When In2SeS (space group P3m1) is calculated with MACE-MPA-0+D3(BJ) (machine-learned potential), the volume per atom is 28.7 Å^3/atom.

When Hf2SiGe (space group Pmn21) is calculated with SCAN+rVV10, the volume per atom is 17.1 Å^3/atom.

We ran PBEsol on CdSiBi2 (space group I-42d, tetragonal) (uniaxial [100] strain of -1%) and found that its volume per atom is 32.9 Å^3/atom.

In experiments on unstrained Ca5B3O9F (Cm), the volume is 12.59 Å³/atom (diffraction). We ran r2SCAN on Ca5B3O9F (space group Cm, monoclinic) (uniaxial [010] strain of +1.5%) and found that its volume per atom is 12.7 Å^3/atom.

We ran PBEsol on ZnGePAs (space group R3m, rhombohedral) and found that its volume per atom is 21.1 Å^3/atom.

We ran Stillinger-Weber (force field) on Hg3Cd2Te5 (space group R3m, rhombohedral) and found that its volume per atom is 33.8 Å^3/atom.

Experimentally, TaO (Fm-3m) has a volume of 10.81 Å³/atom (diffraction). When tantalum monoxide (space group P4/nmm, tetragonal) is calculated with AM05, the volume per atom is 11.2 Å^3/atom.

When NiPdGe (space group P4/nmm, tetragonal) (uniaxial [001] strain of -0.5%) is calculated with HSE06, the volume per atom is 13.4 Å^3/atom.

Experiment gives Cu2GeSe3 (Cc) a volume of 21.48 Å³/atom (293 K, diffraction). When Cu2GeSe3 (space group Cc) is calculated with MACE-MPA-0 (machine-learned potential), the volume per atom is 22.2 Å^3/atom.

We ran MS-B86bl on AuTa (space group P4/nmm, tetragonal) and found that its volume per atom is 17.3 Å^3/atom.

When Ga3InAs4 (space group Pmm2, orthorhombic) ((010) biaxial strain, ε = +0.5%) is calculated with AM05, the volume per atom is 24.8 Å^3/atom.

We ran vdW-DF3-opt1 on nitrogen (space group C222_1, orthorhombic) and found that its volume per atom is 19.3 Å^3/atom.

We ran B1WC on HgZn3SeTe3 (space group P3m1) and found that its volume per atom is 27.9 Å^3/atom.

We ran HSE06 on SnCuSr (space group P4/nmm, tetragonal) and found that its volume per atom is 26.3 Å^3/atom.

When K2RbFrOBr2 (space group I4mm, tetragonal) is calculated with rMS-RPBEl, the volume per atom is 40.2 Å^3/atom.

We ran LDA on Ni2LaZnAs2 (space group P-3m1, trigonal) and found that its volume per atom is 16.0 Å^3/atom.

When MoNbHfN3 (space group P312, trigonal) is calculated with r2SCAN+rVV10, the volume per atom is 10.8 Å^3/atom.

We ran HSE06 on Mg4CuIr (space group P4/mmm, tetragonal) and found that its volume per atom is 20.5 Å^3/atom.

Experimentally, Cu4SrAs2 (R-3m) has a volume of 17.08 Å³/atom (diffraction). When Cu4SrAs2 (space group R-3m, rhombohedral) is calculated with HSE06, the volume per atom is 17.2 Å^3/atom.

We ran PBEsol on CaLaZnSbO6 (space group Cm) and found that its volume per atom is 12.4 Å^3/atom.

When KH2SI (space group Pmma, orthorhombic) is calculated with HSE06, the volume per atom is 31.3 Å^3/atom.

Measurements on NaAuTe (P63/mmc) find a volume of 25.54 Å³/atom (diffraction). When NaAuTe (space group P63mc) is calculated with PBEsol+D3(BJ) (remark: doubtful: it relaxed to a cell whose proportions differ from the given one's by over 8%), the volume per atom is 22.4 Å^3/atom.

We ran PBEsol on NbPtCu (space group P-6m2) and found that its volume per atom is 14.6 Å^3/atom.

When Cu2Ni (space group P-3m1, trigonal) is calculated with r2SCAN, the volume per atom is 11.0 Å^3/atom.